Computed values

According to PBE, a substitutional N impurity at the O site (next to 3 Mg and 1 Zn) in ordered Mg0.5Zn0.5O (P3m1) (16.7% N doping, +0.8% biaxial strain in the (0001) plane) has a length of lattice vector a of 3.326 Å, a c lattice constant of 5.179 Å, an average distance from the dopant site to its 4 nearest neighbors of 2.028 Å and a change in average atomic volume of 0.292 %.

According to r2SCAN, BiSbSeTe2 (Cm) has a length of lattice vector a of 21.14 Å, a unit cell dimension b of 4.277 Å, a c lattice constant of 7.405 Å, a density ρ of 6.648 g/cm^3, a mean nearest-neighbour distance of 2.977 Å and a conventional unit-cell parameter β of 97.07 deg.

According to PBE0, a substitutional As impurity at the Se site (next to 3 Ti) in ZrTiS2Se2 (P3m1) (12.5% As doping) has a calculated occupied-unoccupied gap of 0.000 eV.

At the LDA level, a sheet of Hf2S3Se (Cm) (2 layers) (remark: doubtful) shows an electron affinity (EA) of 5.5 eV.

At the PBE+D4+SOC level, a 2D form of BiSb3SeTe5 shows a calculated width of the largest electronic gap close to E_F of 0.309 eV and a calculated occupied-unoccupied gap of 0.309 eV.

According to PBEsol, Na4MnFeCl8 (P2/m) has a highest spin moment of any atom of 4.325 μ_B.

According to LDA, wurtzite aluminium nitride has a calculated E_g (direct) of 4.063 eV. As measured, it has a band gap of 6.0 eV (wurtzite, 300 K).

At the PBEsol level, a (010) slab of ordered Hf0.5Zr0.5In (P21/m) (6.1-Å-thick slab) shows a mean nearest-neighbour distance of 2.904 Å, a distance between the top and bottom atomic planes of the slab of 5.323 Å and a min. internuclear distance of 2.856 Å.

According to HSE06, a (110) slab of chalcopyrite AISe (6.6-Å-thick slab) has an electron affinity (EA) of 4.1 eV.

According to PBE, rock-salt TiN (Fm-3m) has a length of lattice vector a of 4.248 Å. In experiments on TiN (Fm-3m), a = 4.241 Å (NaCl type, 298 K, 50.0 at.% N).

According to PBE, a (010) slab of ordered Zr0.5Ti0.5Si2 (Amm2) (3.6-Å-thick slab) has an electron work function of 4.4 eV.

At the HSE06 level, a 2D form of Sb2Se3 (diantimony triselenide) (Pnma) (2 layers thick) shows an E_vac − E_VBM of 5.3 eV. Measurements on Sb2Se3 (orthorhombic, Pbnm setting, Pnma) find an ionisation energy of 5.13 eV ((100) face, XPS valence band edge and secondary electron cut-off).

According to PET-MAD-S 1.6 (machine-learned potential), Al3GaAs2Sb2 (Pmm2) has a formation enthalpy of -0.4 eV per atom.

At the rev-vdW-DF2 level, a (100) slab of baddeleyite-type titanium(IV) oxide (P21/c) (9.4-Å-thick slab) shows a calculated E_g (direct) of 2.325 eV. In the lab, bulk TiO2 (anatase, I41/amd) shows a smallest direct gap of 3.5 eV.

At the LDA level, a substitutional Bi impurity at the Ta site in TaMoS2Se2 (P-6m2) (1/4 substitution) shows a density of states N(E) averaged over approximately E_F ± 0.4 eV of 0.282 states/eV per atom.

According to PBEsol, a neutral Cu interstitial in SiGe5N8 (Pm) (28-atom cell) has a calculated width of the largest electronic gap close to E_F of 1.695 eV and a calculated occupied-unoccupied gap of 0.000 eV.